Simulation summary

When monoclinic V₄Fe₃CoPt₂Ni₆ [C2, monoclinic] is calculated with MACE-MPA-0 (machine-learned potential), the compression modulus is 202 GPa. When tetragonal MgBeSi₂As₄ [I4̄, tetragonal] is calculated with PBEsol, the compression modulus is 71 GPa. We ran PBEsol on triclinic AgZnPS₃O [P1, triclinic] and found that its compression modulus is 37 GPa. When AlGaTeSe4 [I-4] is calculated with PBEsol+D3(BJ), the compression modulus is 36 GPa. We ran PBEsol on tetragonal BeGeSb₂ [I4̄2d, tetragonal] and found that its compression modulus is 58 GPa. When cubic Mo₃Cu [Pm3̄n, cubic] is calculated with r2SCAN, the compression modulus is 252 GPa. When cubic calcium metagermanate perovskite is calculated with HSE06, the compression modulus is 206 GPa. In the lab, CaGeO3 (orthorhombic perovskite, Pnma) shows a bulk modulus of 194 GPa (single crystal, high-pressure single-crystal X-ray diffraction). When cubic Mg₆Ga₂N [Fm3̄m, cubic] is calculated with PBEsol, the compression modulus is 56 GPa. We ran PET-MAD-S 1.6 (machine-learned potential) on rhombohedral CdHg₃Se₃S [R3m, rhombohedral] and found that its compression modulus is 49 GPa. When monoclinic KGeF₂Cl [P2₁/m, monoclinic] is calculated with SevenNet-l3i5 (machine-learned potential), the compression modulus is 10 GPa. We ran PBEsol on rhombohedral CaNiO₃ [R3̄c, rhombohedral] and found that its compression modulus is 178 GPa. When triclinic Li₃AgHg₂Si₂Se₈ [P1, triclinic] is calculated with PET-MAD-S 1.6 (machine-learned potential), the compression modulus is 38 GPa.